DFT results

DFT (r2SCAN) run on ScTaB3H (R-3m) finished: magnetization M = 0.00 Bohr magnetons per atom
DFT (r2SCAN) run on In8V7O28(NO4) (Cmm2) finished: atomic volume = 13.2 Å³/atom
r2SCANh run on Cu12Hg5BeSn6Se18S6 (P1) finished: atomic volume = 23.2 Å³/atom
DFT (r2SCAN) run on ScNi4As2 (P42/mnm) finished: magnetization M = 0.00 Bohr magnetons per atom
DD-r2SCANH with spin-orbit coupling run on KZnHTe (P63mc) finished: calculated electronic band gap = 3.46 eV
DFT (r2SCAN) run on PdTi9O20 (I-4) finished: magnetization M = 0.00 Bohr magnetons per atom
DFT (r2SCAN) run on HfTa2N2 (R-3m) finished: G-modulus = 91 GPa, E = 247 GPa
hybrid DFT (HSE06) run on Ba2BiNbO6 (R-3) finished: calculated electronic band gap = 3.15 eV; vs lab value: Ba2BiNbO6 (double perovskite, R-3): band gap = 2.8 eV (film, 300 K, UV-vis-NIR absorption)